First-principles data

Within r2SCAN, In2AlGaP3As (#25) (at a pressure of 2 GPa) (remark: without LO-TO splitting) is found to have a highest Γ-point phonon frequency of 410 cm^-1.
Within PBE, Ge2HfTiO6 (Pmm2) (remark: without LO-TO splitting) is found to have a highest Γ-point phonon frequency of 808 cm^-1.
Within MACE-MPA-0 (machine-learned potential), SrBaOsO4 (#107) (remark: without LO-TO splitting) is found to have a highest Γ-point phonon frequency of 660 cm^-1.
Ge2Si (I-4m2) (-2% biaxial strain in the (110) plane) was studied in PET-MAD-S 1.6 (machine-learned potential) (remark: without LO-TO splitting), where its highest Γ-point phonon frequency equals 410 cm^-1.
Au2PbHfO4 (P-3m1) was studied in MACE-MPA-0 (machine-learned potential) (remark: without LO-TO splitting), where its highest Γ-point phonon frequency equals 503 cm^-1.
B2 rhodium aluminide (#221) (at a pressure of 6 GPa) was studied in PET-OMAD-S (machine-learned potential) (remark: without LO-TO splitting), where its highest Γ-point phonon frequency equals 300 cm^-1.
Within PBEsol, ScLiSTe (#25) (remark: without LO-TO splitting) is found to have a highest Γ-point phonon frequency of 407 cm^-1.
Within MACE-MPA-0 (machine-learned potential), ThC (Fm-3m) (on the lattice of ThN) (remark: without LO-TO splitting) is found to have a highest Γ-point phonon frequency of 176 cm^-1.
Cu2PbGeS4 (#82) was studied in PBEsol (remark: without LO-TO splitting), where its highest Γ-point phonon frequency equals 343 cm^-1.
Experiment gives NbAs (I41md) a highest zone-centre phonon of 268 cm⁻¹ (at room temperature, by Raman spectroscopy, on a single crystal). Within CHGNet 0.3.0 (machine-learned potential), NbAs (I41md) (-1.2% biaxial strain in the (001) plane) (remark: without LO-TO splitting) is found to have a highest Γ-point phonon frequency of 178 cm^-1.
A two-dimensional crystal of Sb2Te3 (antimony telluride) (in-plane εxx = εyy = -1%) was studied in PBE+D4 (remark: without LO-TO splitting), where its highest Γ-point phonon frequency equals 182 cm^-1.
Within PBEsol, Mg2GeSiN4 (#7) (remark: without LO-TO splitting) is found to have a highest Γ-point phonon frequency of 874 cm^-1.
In3AsSb2 (#44) was studied in PET-MAD-S 1.6 (machine-learned potential) (remark: without LO-TO splitting), where its highest Γ-point phonon frequency equals 208 cm^-1.
Ta3NiC4 (#71) was studied in PET-OMat-S (machine-learned potential) (remark: without LO-TO splitting), where its highest Γ-point phonon frequency equals 928 cm^-1.
SrCaCu2O4 (#123) was studied in SevenNet-l3i5 (machine-learned potential) (remark: without LO-TO splitting), where its highest Γ-point phonon frequency equals 527 cm^-1.
Within PBEsol, Al3PAs2 (#44) (remark: without LO-TO splitting) is found to have a highest Γ-point phonon frequency of 417 cm^-1.